Calculated properties

Compound	Space group	System	Method	Remark	Result	observed
Y3Sc2InN6	Pm	+3.6% shear strain between [100] and [010]	GGA-PBE	-	computed band gap 0.50 eV	-
orthorhombic MgCuZn	Imma	-	GGA-PBEsol	-	lattice constant a 4.994 Å; lattice constant b 5.040 Å; lattice constant c 7.023 Å; density 5.758 g/cm³; mean distance to the nearest neighbour 2.631 Å; shortest distance from Mg to its first shell of neighbours 2.901 Å	-
hexagonal K5NaSe3	P-62m	-	r2SCAN meta-GGA	-	hole mass (harmonic mean over directions) 1.552 m_e	-
NaMgF3	Cmcm	started as Cmc21	PET-MAD-S 1.6 (machine-learned potential)	-	energy of formation -3.51 eV per atom	NaMgF3 (Pnma): formation enthalpy = -1716 kJ/mol (298 K)
4H-SiC	P63mc	+2% equibiaxial strain in (0001)	GFN1-xTB (tight binding)	-	hole mass (harmonic mean over directions) 0.740 m_e; energy relative to the unstrained cell 13.36 meV/atom; mean in-plane stress, positive in tension 9.158 GPa	unstrained SiC (4H, P63mc): hole mass = 1 m_e (density-of-states)
rhombohedral Zr2Rh4AlAs	R-3m	-	r2SCAN meta-GGA	-	density 9.120 g/cm³; mean distance to the nearest neighbour 2.635 Å; lattice constant a 4.439 Å; lattice constant c 22.28 Å; mean distance from the As site to its 14 nearest neighbours 2.973 Å	-
wurtzite AlSb	-	-4.5% equibiaxial strain in (0001)	GGA-PBEsol	-	lattice constant a 4.153 Å; lattice constant c 7.337 Å; density 4.507 g/cm³; mean distance to the nearest neighbour 2.602 Å; shortest distance from Sb to its first shell of neighbours 2.602 Å; longest distance from Sb to its first shell of neighbours 2.659 Å	unstrained AlSb (cubic, F-43m): density = 4.26 g/cm³ (298 K)
cubic Sr2PdWO6	Fm-3m	-	r2SCAN meta-GGA	-	density 6.983 g/cm³; mean distance to the nearest neighbour 2.129 Å; lattice constant a 8.114 Å; mean distance from the Pd site to its 6 nearest neighbours 2.142 Å	-
trigonal InBNP	P3m1	-1.6% equibiaxial strain in (0001)	PET-MAD-S 1.6+D3(BJ) (machine-learned potential)	-	energy relative to the unstrained cell 6.772 meV/atom; mean in-plane stress, positive in tension -5.175 GPa	-
hexagonal RbFeCl3	P63/mmc	+2% equibiaxial strain in (0001)	HSEsol	-	computed band gap 2.83 eV	-
ordered In0.5Ga0.5Se	-	2D form	PBE+D3(BJ)	doubtful	electron affinity 4.55 eV	-
monoclinic Bi2RuAlO6	C2/m	at 3 GPa	r2SCAN meta-GGA	-	lattice constant a 5.683 Å; lattice constant b 5.390 Å; lattice constant c 7.651 Å; density 9.108 g/cm³; mean distance to the nearest neighbour 1.969 Å; mean distance from the Al site to its 6 nearest neighbours 1.915 Å	-